{"formula": "full-Heusler Co2MnSi", "case": "Ir_Co, on 1 of 16 sublattice sites", "xc": "DFT (r2SCAN)", "lattice constant a [Å]": 5.618, "mean distance from the doped site to its 8 nearest neighbours [Å]": 2.498, "change in volume per atom [%]": 1.788}
{"formula": "CsCl-type CuPd", "case": "Ti_Pd, on 1 of 16 sublattice sites", "xc": "DFT (r2SCAN)", "density of states within about 0.4 eV of the Fermi level [states/eV per atom]": 0.471}
{"formula": "Fe2Pt3Rh4", "sg": "C2/m", "xc": "hybrid DFT (HSE06)", "remark": "not the ground state; doubtful", "formation energy [eV per atom]": -0.28}
{"formula": "Hf4SnS10", "sg": "C2/m", "case": "sheet, 1 layer", "xc": "PET-OMAD-S+D3(BJ) (machine-learned potential)", "cleavage energy [J/m²]": 0.60}
{"formula": "RbS2Sb", "sg": "P-1", "case": "Cl_S (site 1 of 4), on 1 of 16 sublattice sites", "xc": "DFT (r2SCAN)", "net spin moment of the cell [μB]": 1, "largest spin moment on one atom [μB]": 0.260}
{"formula": "CoNa6Se4", "sg": "P6_3mc", "case": "v_Na⁰ (16-fold site), supercell size: 44 atoms", "xc": "DFT (r2SCAN)", "net spin moment of the cell [μB]": 13, "largest spin moment on one atom [μB]": 2.508}
{"formula": "inverse Heusler CoFe2Si", "sg": "F-43m", "xc": "DFT (PBEsol)", "net magnetic moment [μB per atom]": 1.21, "observed": "saturation moment per atom 1.22 μB (polycrystal, 5 K, SQUID magnetometry at 5 T)"}
{"formula": "Au6NbNi", "sg": "P4/mmm", "xc": "DFT (PBEsol)", "density of states within about 0.4 eV of the Fermi level [states/eV per atom]": 1.157, "largest spin moment on one atom [μB]": 0.000}
{"formula": "La2Pt4AlSi3", "sg": "C222", "case": "In substituting for Si (4-fold site), 1 in 9", "xc": "hybrid DFT (HSE06)", "density of states within about 0.4 eV of the Fermi level [states/eV per atom]": 0.412}
{"formula": "AgAlSSe", "sg": "I212121", "case": "Mg substituting for Al, 1 in 8", "xc": "r2SCAN+D3(BJ)", "remark": "doubtful: the moment doesn't fit the electron count, so bands are partly filled on this k-mesh", "net spin moment of the cell [μB]": 0.545, "largest spin moment on one atom [μB]": 0.060}
{"formula": "Mo3Ni", "sg": "Pm-3n", "case": "Pb_Mo, on 1 of 24 sublattice sites", "xc": "DFT (r2SCAN)", "density of states within about 0.4 eV of the Fermi level [states/eV per atom]": 0.987}
{"formula": "beta-lead(II) oxide", "sg": "Pbcm", "case": "Na_Pb, on 1 of 16 sublattice sites", "xc": "rVV10", "remark": "doubtful: the moment doesn't fit the electron count, so bands are partly filled on this k-mesh", "net spin moment of the cell [μB]": 0.690, "largest spin moment on one atom [μB]": 0.085}
{"formula": "AlCo3Ge2Ti2W", "sg": "Pm", "xc": "DFT-LDA", "net magnetic moment [μB per atom]": 0.00}
{"formula": "Al3AsN2", "sg": "P3m1", "case": "v_As⁰ (site 2 of 2), supercell size: 48 atoms", "xc": "DFT-LDA", "density of states within about 0.4 eV of the Fermi level [states/eV per atom]": 0.112}
{"formula": "Sc5As3", "sg": "P63/mcm", "case": "neutral Sc vacancy (8-fold site), 48-atom cell", "xc": "DFT-LDA", "density of states within about 0.4 eV of the Fermi level [states/eV per atom]": 0.772}
{"formula": "CuTi2W", "sg": "P4/mmm", "xc": "DFT (PBEsol)", "formation energy [eV per atom]": -0.08}